Computed values

| Crystal | Space group | Case | observed | Method | Remark | Result |
|---|---|---|---|---|---|---|
| MoTaNb2P4 | P-6m2, hexagonal | with the lattice vectors of W2TaMoP4 | - | DFT (PBE) | - | average nearest-neighbor distance 2.476 angstrom; average nearest-neighbor distance at the 6-coordinate Nb site 2.497 angstrom |
| Mo6NaSe8 | R-3, rhombohedral | under 8 GPa | Mo6NaSe8 (R-3) at ambient pressure: volume 20.66 Å³/atom (300 K, diffraction) | PET-OMat-S (machine-learned potential) | - | V/N 18.7 Å³/atom |
| WNbS4 | P-6m2, hexagonal | - | - | vdW-DF | - | average DOS within approximately ±0.2 eV of the Fermi level 0.446 states/eV per atom |
| GeSiCSn | P3m1, trigonal | - | - | DFT (PBE) | - | formation energy per atom 0.39 eV per atom |
| ZrHfCaBaO6 | I-4, tetragonal | (100) plane strained biaxially by +0.5% | - | DFT (r2SCAN) | - | V/N 13.9 Å³/atom |
| PbFe2BaO6 | P4/mmm, tetragonal | - | - | revPBE | - | magnetic moment 0.71 μ_B/atom |
| SiO2 | P6222 | +4.5% uniaxial strain along [1-100], other dimensions held | - | DFT (PBEsol) | - | average nearest-neighbor distance 1.641 angstrom; minimum distance from Si to its nearest neighbors 1.636 angstrom; longest Si–neighbour distance in the first coordination sphere 1.646 angstrom |
| MoTiN2 | C2/m, monoclinic | - | - | DFT (PBEsol) | - | minimum distance from N to its nearest neighbors 2.115 angstrom; longest N–neighbour distance in the first coordination sphere 2.169 angstrom |
| ScLaMgO4 | I4mm, tetragonal | - | - | DFT (PBEsol) | - | lattice parameter along the a axis 3.804 angstrom; c lattice constant 11.71 angstrom; volumetric mass density 5.332 g/cm^3; average nearest-neighbor distance 1.974 angstrom |
| rock-salt GaN | Fm-3m, cubic | - | bulk modulus 208 GPa (NaCl type, high-pressure phase, equation-of-state fit, high-pressure X-ray diffraction) | SevenNet-0 (machine-learned potential) | - | bulk modulus B_0 244 GPa |
| InSb3SeTe5 | Pm, monoclinic | - | - | PBE+D3(BJ) | - | calculated E_g 0.00 eV |
| HfTeO4 | Cmmm, orthorhombic | - | - | HSE06@PBE | - | calculated E_g 2.25 eV |
| TiC2O6 | C2, monoclinic | - | - | MS2 | doubtful: it includes the strain energy of another functional's geometry | formation energy per atom -1.65 eV per atom |
| Cd5Pt5Sr2 | P-6m2, hexagonal | - | - | PET-OMat-S (machine-learned potential) | - | single-crystal elastic constant C44 26.44 GPa |
| Be3VO4 | Pm-3m | - | - | hybrid DFT (HSE06) | - | largest local magnetic moment (spin contribution) 1.987 Bohr magnetons |
| Ti2CSi | R-3m, rhombohedral | (10-10) plane strained biaxially by -0.75% | - | DFT (PBEsol) | - | strain perpendicular to the (10-10) plane 0.503 % |